First-principles data

PBE0@PBE run on LiNbO3 in No. 127 finished: theoretical lowest direct bandgap = 4.628 eV; vs experiment: LiNbO3 (R3c): smallest direct gap 4.12 eV (optical absorption)
PBEsol run on SnSi3C4 in No. 215 finished: theoretical lowest direct bandgap = 1.764 eV
MS2 run on chalcopyrite LiAlTe2 finished: theoretical lowest direct bandgap = 2.769 eV
HSE06@PBE run on K2NiF4-type Sr2HfO4, (100) in-plane biaxial strain of +1.6%, no out-of-plane cell relaxation finished: theoretical lowest direct bandgap = 5.375 eV
HSE06@PBE run on Sn2SiGeS4Se4 in No. 5 finished: theoretical lowest direct bandgap = 2.791 eV
PBE run on Cu2InGaTe4 in I-4 (remark: doubtful: the gap is so narrow that the bands may be crossed or inverted) finished: theoretical lowest direct bandgap = 0.075 eV; vs experiment: Cu2InGaTe4 (alloy, I-42d): band gap 1.27 eV (film, optical absorption)
GLLB-SC run on Sc4Ga3BN8 in No. 6, 3 GPa finished: theoretical lowest direct bandgap = 3.860 eV
PW91 run on Cd2TeSe in No. 115, (001) plane strained biaxially by -1.5% finished: theoretical lowest direct bandgap = 0.316 eV
rev-vdW-DF2 run on Al3P2As in No. 119 finished: theoretical lowest direct bandgap = 1.907 eV
HSE06 run on YZnGaO4 in R3m, +1.6% biaxial strain in the (10-10) plane finished: theoretical lowest direct bandgap = 4.094 eV
PBE run on Cs3BrI2 in No. 139, (001) in-plane biaxial strain of -2.25%, no out-of-plane cell relaxation finished: theoretical lowest direct bandgap = 4.053 eV
GFN1-xTB (tight binding) run on WS2, freestanding sheet, biaxial strain ε∥ = +0.75% finished: theoretical lowest direct bandgap = 2.032 eV
rev-vdW-DF2 run on HfSn3O8 in No. 21 finished: theoretical lowest direct bandgap = 2.486 eV
GW (G0W0@PBE) run on Al2InN3 in No. 164 finished: theoretical lowest direct bandgap = 3.675 eV
HSE06 run on 2H delafossite AuAlO2 finished: theoretical lowest direct bandgap = 2.751 eV
HSE06@PBE run on wolframite-type MgWO4 in P2/c, -3% biaxial strain in the (010) plane, other dimensions held finished: theoretical lowest direct bandgap = 5.197 eV; vs experiment: MgWO4 (P2/c): optical gap 4.17 eV (at an unstated temperature, by ultraviolet–visible spectroscopy, on a sample made by solid-state reaction)
HSEsol run on cubic perovskite CsMgF3, uniaxial strain ∥ [111]: -3% finished: theoretical lowest direct bandgap = 8.909 eV
r2SCAN run on α-quartz SiO2, (0001) in-plane biaxial strain of +1%, no out-of-plane cell relaxation finished: theoretical lowest direct bandgap = 6.818 eV; vs experiment: unstrained SiO2 (P42/mnm): optical gap 8.75 eV (single crystal, 290 K, optical absorption threshold)
HSE03 run on YAgOS in No. 119 finished: theoretical lowest direct bandgap = 2.071 eV
GW (G0W0@PBE) run on InGaAl2O6 in No. 146, (0001) plane strained biaxially by -3.6% finished: theoretical lowest direct bandgap = 5.417 eV
HSE06@PBE run on In2SeS in No. 164, (0001) plane strained biaxially by -0.5% finished: theoretical lowest direct bandgap = 1.360 eV
HSE06 run on AgBi2S3Br in No. 11, uniaxial strain ∥ [100]: +2.4% finished: theoretical lowest direct bandgap = 1.945 eV
PBEsol run on RbLaSn2O6 in No. 123, (100) plane strained biaxially by +0.75% finished: theoretical lowest direct bandgap = 1.692 eV
r2SCAN run on Sc3Ga2AlN6 in No. 8 finished: theoretical lowest direct bandgap = 2.857 eV
HSE06@PBE run on AlSb in No. 216, (001) in-plane biaxial strain of +3%, no out-of-plane cell relaxation finished: theoretical lowest direct bandgap = 1.533 eV; vs experiment: unstrained AlSb (F-43m): smallest direct gap 2.22 eV
HSE06+D3(BJ) run on monoclinic HfO2 in No. 14 finished: theoretical lowest direct bandgap = 5.722 eV; vs experiment: smallest direct gap 5.61 eV (monoclinic, powder, 300 K, diffuse reflectance)
RPBE run on CaSnO3 in No. 148 finished: theoretical lowest direct bandgap = 3.546 eV
LDA run on α-CsCl, (001) in-plane biaxial strain of +1.5%, no out-of-plane cell relaxation finished: theoretical lowest direct bandgap = 4.982 eV; vs experiment: unstrained CsCl (Pm-3m): band gap 8.3 eV
HSE06@PBE run on SnSi7C8 in No. 156, -3% uniaxial deformation along [0001], cell otherwise fixed finished: theoretical lowest direct bandgap = 3.705 eV
LAK run on Y2In3N5 in No. 166 finished: theoretical lowest direct bandgap = 2.163 eV
WC run on Cs2AgInCl6 double perovskite in No. 225, 2 GPa finished: theoretical lowest direct bandgap = 0.784 eV
PBE+D3 run on In5GaN6 in No. 157 (remark: doubtful: the gap is so narrow that the bands may be crossed or inverted) finished: theoretical lowest direct bandgap = 0.123 eV